Simulation summary

[PBEsol] Hf2CuAl3 (Cm), -2% biaxial strain in the (001) plane: lattice constant a = 9.513 Å, b-axis length = 4.204 Å, c-axis lattice parameter = 6.246 Å, mass per unit volume = 8.562 g/cm^3, average nearest-neighbor distance = 2.566 Å, shortest bond length from Al to its first coordination sphere = 2.395 Å
[PBEsol] orthorhombic RbLaMnO3 (#44), at 2 GPa: net spin moment = 0.51 μB per atom
[PBEsol] tetragonal PbSi4Ge5 (#119): ΔHf = 0.12 eV per atom
[PBE] Ge3N2P2 (Pm): average volume per atom = 16.5 Å³/atom
[MS2] cubic Li2IrGa (#216): computed E_gap = 0.00 eV
[r2SCAN] hexagonal BiTaSe4 (#187), +3% biaxial strain in the (0001) plane: density of states within about 0.2 eV of the Fermi energy = 0.799 states/eV per atom
[r2SCAN] K4CdP2 (R-3m), -1.6% uniaxial strain along [11-20]: strain energy Es = 0.762 meV/atom, longitudinal stress in uniaxial tension (+) or compression (−) = -0.426 GPa
[B3PW91] cubic perovskite PbSnO3 (Pm-3m): computed E_gap = 2.94 eV [lab value: PbSnO3 (Fd-3m): band gap = 2.8 eV (powder, UV-vis diffuse reflectance)]
[SCAN] orthorhombic Hf2Ti7 (#38), +3% uniaxial strain along [100], other dimensions held: density of states within about 0.2 eV of the Fermi energy = 0.857 states/eV per atom
[PBE] tetragonal TiWCo2 (#123): density of states within about 0.2 eV of the Fermi energy = 0.979 states/eV per atom, ⟨vF⟩ = 3.015 10⁵ m/s
[PET-OMat-S (machine-learned potential)] orthorhombic PbGe3Se8 (#65): lowest zone-centre optic mode frequency (negative when imaginary) = -96.13 cm⁻¹
[r2SCAN] rhombohedral PtNiCu3 (#160): density of states within about 0.2 eV of the Fermi energy = 0.630 states/eV per atom, spin polarisation near the Fermi level = -50.55 %, max. atomic spin moment ms = 0.764 μB
[PBEsol] orthorhombic CoPtGeSi (#31): average volume per atom = 13.9 Å³/atom
[HSE06@PBE] trigonal Mg2SSe (#156): computed E_gap = 3.68 eV
[PBEsol] WMoN2 (Pmm2), +3% biaxial strain in the (001) plane: density of states within about 0.2 eV of the Fermi energy = 0.537 states/eV per atom, ⟨vF⟩ = 5.268 10⁵ m/s, strain energy Es = 42.84 meV/atom, average in-plane stress (tensile positive) = 21.89 GPa
[PBE] Sn5Ge (Cm), +1.2% biaxial strain in the (010) plane: average volume per atom = 35.5 Å³/atom
[GFN1-xTB (tight binding)] W3MoS8 (Imm2), -3% uniaxial strain along [100]: average volume per atom = 16.8 Å³/atom
[RPBE] tetragonal SrMgF4 (#123): average volume per atom = 14.1 Å³/atom [lab value: SrMgF4 (P21): volume = 13.31 Å³/atom (298 K, diffraction)]
[PBE+U] rhombohedral LiMn5O7F (#160): ΔHf = -2.15 eV per atom
[r2SCAN+D3(BJ)] W2SeTe3 (Pm): density of states within about 0.4 eV of the Fermi energy = 0.213 states/eV per atom
[HSE06] rhombohedral Cs2GeCl3I3 (#160), +1.5% uniaxial strain along [0001], other dimensions held: computed lowest direct bandgap = 1.113 eV
[PET-OMAD-S (machine-learned potential)] CoN (F-43m), -2.4% uniaxial strain along [111]: average volume per atom = 9.2 Å³/atom
[PBE] MgCuCl4, 2D sheet: work function = 6.45 eV
[PBE] tetragonal ZrTiSe4 (#115): average volume per atom = 22.9 Å³/atom [lab value: ZrTiSe4 (P2/m): volume = 23.13 Å³/atom (diffraction)]